DFT results

* trigonal N<sub>3</sub>NbTaV (space group P3m1), under uniaxial strain of +1.5% in the [0001] direction: LDA (remark: doubtful) density of states N(E) averaged over approximately E<sub>F</sub> ± 0.2 eV 0.112 states/eV per atom
* trigonal PtSe<sub>4</sub>Sn (space group P3m1), constrained to the SnPtS<sub>4</sub> lattice: GGA-PBEsol density of states N(E) averaged over approximately E<sub>F</sub> ± 0.2 eV 0.133 states/eV per atom
* Ni3TeO6 (space group R3), +2% biaxial strain in the (0001) plane, other dimensions held: SevenNet-0 (machine-learned potential) elastic strain energy 8.337 meV/atom, average in-plane stress (tensile positive) 6.038 GPa
* CoNi4Si10 (space group I4/m), +1% biaxial strain in the (001) plane: GGA-PBEsol (remark: doubtful) elastic strain energy 1.707 meV/atom
* trigonal SSe<sub>4</sub>TeZn<sub>6</sub> (space group P3m1): Stillinger-Weber (force field) K<sub>0</sub> 80 GPa
* Ta (space group Im-3m), +2.4% uniaxial strain along [110]: GGA-PBE calculated energy band gap 0.00 eV [experiment: unstrained Ta (Im-3m): band gap = 0 eV (a metal, no gap)]
* Na3AgO (space group Pm-3m): r²SCAN (remark: doubtful: the result may have an error that comes from the set-up or the analysis; without LO-TO splitting) top zone-centre optical mode 374 1/cm
* InP, under biaxial strain of +3% in the (001) plane, other dimensions fixed: GFN1-xTB (tight binding) elastic strain energy 20.31 meV/atom, average in-plane stress (tensile positive) 3.790 GPa